[r2SCAN] WB2 (tungsten diboride) (space group R-3m, rhombohedral): atomic volume = 9.3 Å^3/atom [observed: WB2 (P6/mmm): volume = 8.03 Å³/atom (diffraction)]